DD-RSH-CAM with spin-orbit coupling predicts that Cs2Ag2TiS4 in P4_2/mcm (at the r2SCAN+rVV10 geometry) has a computed band gap of 3.26 eV. In the lab, it shows a band gap of 2.44 eV (optical absorption).
LC-ωPBE gives demicheleite-(I) (bismuth sulfide iodide) in Pnma (at the r2SCAN+rVV10 geometry) a computed band gap of 6.86 eV. Experimentally, it has a band gap of 1.59 eV.
B3LYP gives chalcopyrite ZGP a computed band gap of 2.15 eV. As measured, it has a band gap of 2.0 eV (single crystal, absorption edge and electroreflectance).
HSE06, corrected for spin-orbit coupling predicts that iridium(IV) sulfide (IrS2) in Pnma has a computed band gap of 1.37 eV. Experiment gives it an optical gap of 0.9 eV (300 K, direct).
r²SCAN+D3 gives orthorhombic gadolinium scandate a computed band gap of 4.64 eV.
HSE06 hybrid DFT predicts that Na2SrGeS4 in R3c has a computed band gap of 3.85 eV. Experimentally, it has an optical gap of 3.8 eV (at an unstated temperature, from the absorption edge).
HSE06+D3 predicts that Magnéli phase tetravanadium heptoxide has a computed band gap of 2.09 eV. Measurements on V4O7 (P-1) find a band gap of 0.15 eV.
r²SCANh predicts that olivine-type beryllium aluminum oxide (structure from r2SCAN relaxation) has a computed band gap of 8.27 eV. When BeAl2O4 (Pnma) is measured, the band gap is 9.0 eV (approximate value).
G0W0 from r²SCAN predicts that orthorhombic perovskite lanthanum indate (structure from r2SCAN relaxation) has a computed band gap of 4.69 eV.
B3LYP gives ferrosilite (ferrous metasilicate) in Pbca a computed band gap of 3.66 eV.
G0W0 from r²SCAN, plus r²SCAN's shift by spin-orbit coupling predicts that Li2MoO3(TeO3) in P2_1/c (structure from r2SCAN relaxation) has a computed band gap of 5.18 eV.
HSE06, corrected for spin-orbit coupling gives α-magnesium bismuthide in P-3m1 a computed band gap of 0.00 eV. Measurements on Mg3Bi2 (amorphous) find an optical gap of 0.42 eV (film, annealed at 200 K, 40.4 at.% Bi, optical absorption).
HSE06 hybrid DFT predicts that lead sesquioxide (Pb2O3) in P2_1/c has a computed band gap of 2.07 eV.
mBJ gives perovskite cesium calcium chloride (at the r2SCAN+rVV10 geometry) a computed band gap of 6.84 eV.
r²SCANh gives Cs2AgInCl6 double perovskite in Fm-3m (on the r2SCAN+rVV10 structure) a computed band gap of 2.32 eV.
HSE06+D3 predicts that InNbO4 in P2/c has a computed band gap of 4.96 eV.
LC-ωPBE predicts that CsLu7Se11 in Cmce (at the r2SCAN+rVV10 geometry) has a computed band gap of 6.78 eV.
SCAN gives Y2Mo4O15 in P2_1/c a computed band gap of 3.75 eV. In the lab, Y2Mo4O15 (P21/c) shows an optical gap of 3.5 eV (roughly, from a Tauc plot for an indirect gap, at an unstated temperature, by diffuse reflectance, on a powder).
QSGW with the vertex predicts that Ba3InS4Cl in I4/mcm (on the r2SCAN+rVV10 structure) has a computed band gap of 4.91 eV.
an optimally tuned hybrid with spin-orbit coupling predicts that Na2CdGe2S6 in Cc (structure from r2SCAN relaxation) has a computed band gap of 4.25 eV.
r²SCAN0 predicts that iodine chloride (ICl) in P2_1/c has a computed band gap of 3.83 eV.
r²SCAN0 gives barium zinc oxysulfide (BaZnOS) in Cmcm a computed band gap of 4.34 eV. Experimentally, it has a band gap of 3.9 eV (powder, diffuse reflectance).
HSE06+D3 gives Mn15Si26 in I-42d a computed band gap of 0.00 eV. When Mn15Si26 (I-42d) is measured, the band gap is 0.7 eV (single crystal, thermal gap, extrapolated to 0 K, corrected for MnSi precipitates, resistivity vs temperature).
mTASK gives KIn(TeO3)2 in Pnma (structure from r2SCAN relaxation) a computed band gap of 4.29 eV.
evGW0 predicts that Na2In2GeSe6 in Cc (at the r2SCAN+rVV10 geometry) has a computed band gap of 3.20 eV. In experiments on Na2In2GeSe6 (Cc), the band gap is 2.47 eV (monoclinic).
RPBE gives CeRu4Sb12 in Im-3 a computed band gap of 0.10 eV. In the lab, CeRu4Sb12 (Im-3) shows an optical gap of 0.05 eV (charge hybridization gap, metallic conduction, low temperature, optical conductivity).
DFT (PBE) gives indium(III) bromide (InBr3) in C2/m a computed band gap of 2.63 eV.
HSE06, corrected for spin-orbit coupling gives tetragonal thallium monoselenide in I4/mcm a computed band gap of 0.83 eV. When TlSe (I4/mcm) is measured, the band gap is 0.74 eV (298 K).
CAM-B3LYP gives Sm4GaSbS9 in Aea2 (structure from r2SCAN relaxation) (remark: 4f levels left out) a computed band gap of 5.89 eV. Measurements on it find an optical gap of 2.23 eV (orthorhombic).
r²SCAN+rVV10 predicts that Li2In2SiSe6 in Cc has a computed band gap of 1.95 eV. In experiments on it, the band gap is 2.54 eV (powder).
HSE06 hybrid DFT predicts that rutile zinc difluoride has a computed band gap of 6.05 eV. Measurements on it find a band gap of 7.0 eV.
r²SCAN with its own U and V gives cadmium chromium selenide spinel (structure from r2SCAN relaxation) a computed band gap of 0.52 eV. Experimentally, CdCr2Se4 (Fd-3m) has a band gap of 1.3 eV (spinel, 298 K, approximate).